Task: estimate the DFT-HSE06 result for chalcopyrite copper indium selenide (r2SCAN-optimized structure).
Answer: calculated lowest direct bandgap 0.75 eV
Measurements on it find a band gap of 1.04 eV (298 K).

Task: estimate the DFT-HSE06 result for Ag2In2GeSe6 [Cc].
Answer: calculated lowest direct bandgap 1.49 eV
Experimentally, it has a band gap of 1.55 eV (300 K, optical absorption edge).